DFT results

With DFT-r2SCAN, we obtain for Pr12Ni6Zn (Im-3) a ΔEf of -0.2 eV per atom.
Calculations on Y2Ir2Sn (C2/c) with DFT-r2SCAN yield a ΔEf of -0.9 eV per atom.
Calculations on FeTi2(PO4)3 (R-3c) with r2SCAN+U yield a ΔEf of -2.7 eV per atom.
With DFT-r2SCAN, we obtain for Cu2GeSe3 (Cc) a ΔEf of -0.3 eV per atom. Experiment gives it a formation enthalpy of -173.9 kJ/mol (powder, 298 K, EMF with a solid Cu+ electrolyte).